Simulation summary

Task: estimate the HSE06@PBE result for ordered Cd0.5Zn0.5S [P3m1] (+1.5% isotropic strain within the (11-20) plane).
Answer: calculated electronic band gap 2.2 eV

Task: estimate the GGA-PBE result for fluoroperovskite CaCsF3.
Answer: calculated electronic band gap 7.3 eV

Q: What does PET-OMAD-S (machine-learned potential) give for AlSrSiH [P3m1]?
A: The bulk modulus B_0 is 52 GPa.

Task: estimate the PET-OMat-S (machine-learned potential) result for wurtzite InN [P63mc] (+3% uniaxial strain along [0001], other dimensions held).
Answer: elastic strain energy 8.877 meV atom⁻¹ and stress along the uniaxial loading direction (positive for tension) 5.923 GPa

Task: estimate the LDA result for CsCl-type CsBr [Pm-3m] (-2.4% biaxial strain in the (110) plane).
Answer: volume per atom 35 Å³/atom

Q: What does rev-vdW-DF2 give for MoSnS2Se2 [P3m1]?
A: The volume per atom is 22 Å³/atom.

Q: What does GGA-PBEsol give for InSc2N3 [Immm]?
A: The lowest Γ-point phonon frequency excluding acoustic modes (imaginary reported as negative) is 135.2 cm-1.

Q: What does PBE+D3 give for rhombohedral KAsF6 [R-3] (+3% uniaxial strain along [11-20])?
A: The elastic strain energy is -0.097 meV atom⁻¹ and the stress along the uniaxial loading direction (positive for tension) is 0.924 GPa.

Task: estimate the GGA-PBE result for RbCs5Br6 [P2/m].
Answer: m_e* 0.33 m_e

Q: What does rigid-ion Morse (force field) give for ordered Ge0.5Si0.5O2 [P2_1/c] (+0.5% [010] uniaxial strain)?
A: The volume per atom is 9 Å³/atom.

Q: What does revTPSS give for Ta2Ba2O7 [Fd-3m]?
A: The hole eff. mass (directional harmonic avg.) is 1.083 m_e.

Q: What does PET-OMAD-S (machine-learned potential) give for ordered GeS0.25Se0.75 [Pmmm]?
A: The ΔE_f is -0.2 eV/atom.

Q: What does r²SCAN give for In8AuSb [C222]?
A: The D_calc is 7.792 g/cc, the average distance from each atom to its closest neighbor is 2.869 angstrom, the lattice parameter a is 6.761 angstrom, the unit-cell parameter b is 11.88 angstrom, the c is 6.564 angstrom and the In-site bond length averaged over the 6 nearest neighbours is 3.099 angstrom.

Q: What does r²SCAN give for TiNbAl6 [C2/m]?
A: The average DOS within approximately ±0.2 eV of the Fermi level is 0.315 states/eV per atom.

Task: estimate the GGA-PBEsol result for V2CaO6 [C2/m].
Answer: lattice parameter a 10.32 angstrom, unit-cell parameter b 3.631 angstrom, c 7.159 angstrom, D_calc 3.017 g/cc, average distance from each atom to its closest neighbor 1.775 angstrom and conventional unit-cell parameter β 102.6 degrees
As measured, it has a = 10.049, b = 3.671, c = 7.033 Å (powder XRD, on the paper's own axes).

Q: What does GGA-PBEsol give for W2CO [P-6m2]?
A: The average DOS within approximately ±0.2 eV of the Fermi level is 0.496 states/eV per atom and the average band velocity magnitude at E_F is 5.529 10⁵ m/s.

Q: What does GGA-PBEsol give for Ta2W3Ge2Si8 [Fmm2] (+3% biaxial strain in the (001) plane)?
A: The average DOS within approximately ±0.4 eV of the Fermi level is 0.259 states/eV per atom, the elastic strain energy is 33.92 meV atom⁻¹ and the mean in-plane stress σ_∥ (positive = tensile) is 12.22 GPa.

Q: What does GGA-PBE give for ordered AuAg2Cl2.5Br0.5 [P3m1]?
A: The volume per atom is 28 Å³/atom.

Task: estimate the GGA-PBE result for ordered Hf0.5Zr1.5CN [Cm] (-1.5% isotropic strain within the (100) plane).
Answer: average DOS within approximately ±0.2 eV of the Fermi level 0.255 states/eV per atom, elastic strain energy 9.294 meV atom⁻¹ and mean in-plane stress σ_∥ (positive = tensile) -8.063 GPa

Task: estimate the PET-OMAD-S (machine-learned potential) result for trigonal Te [P3121].
Answer: volume per atom 32 Å³/atom
In experiments on it, the volume is 33.77 Å³/atom (diffraction).

Q: What does GGA-PBE give for Cu2Au3Pd2Si3 [P2/m] (-0.8% [010] uniaxial strain)?
A: The average DOS within approximately ±0.2 eV of the Fermi level is 0.297 states/eV per atom.

Q: What does SCAN give for MoW2 [P-3m1]?
A: The average DOS within approximately ±0.2 eV of the Fermi level is 0.446 states/eV per atom and the average band velocity magnitude at E_F is 8.489 10⁵ m/s.

Q: What does PET-MAD-S 1.6 (machine-learned potential) give for WSO6 [P4212] (remark: without LO-TO splitting)?
A: The maximum zone-center phonon frequency (no LO-TO splitting) is 1278 cm-1.

Q: What does SevenNet-l3i5 (machine-learned potential) give for ordered SnSe0.5S1.5 [R-3m]?
A: The bulk modulus B_0 is 33 GPa.

Task: estimate the PBE+D3(BJ) result for InGa3S4 [P3m1].
Answer: stiffness matrix element C33 39.76 GPa, stiffness matrix element C44 9.83 GPa, polycrystalline Poisson's ratio ν (Hill average) 0.254 and hole eff. mass (directional harmonic avg.) 0.358 m_e

Task: estimate the GGA-PBEsol result for AuIn3 [C2/m] (-2.25% biaxial strain in the (001) plane, other dimensions held).
Answer: average DOS within approximately ±0.2 eV of the Fermi level 0.382 states/eV per atom and mean in-plane stress σ_∥ (positive = tensile) -2.377 GPa

Q: What does r²SCAN give for Al6La [Pm-3m]?
A: The volume per atom is 31 Å³/atom.

Task: estimate the LDA result for Ga3PdLa [I-4m2].
Answer: average DOS within approximately ±0.2 eV of the Fermi level 0.412 states/eV per atom

Q: What does LDA give for a sheet of ReSSe?
A: The work function Φ is 4.5 eV.

Q: What does GGA-PBEsol give for Cu5Ag3O4 [Cm] (remark: doubtful: the k-points may have missed a band edge, or a crossing of bands)?
A: The m_e* is 1.01 m_e.

Task: estimate the GGA-PBE result for Zr4Co2In5 [P2/m].
Answer: ΔE_f -0.4 eV/atom

Q: What does GGA-PBEsol give for SnP [F-43m]?
A: The volume per atom is 29 Å³/atom.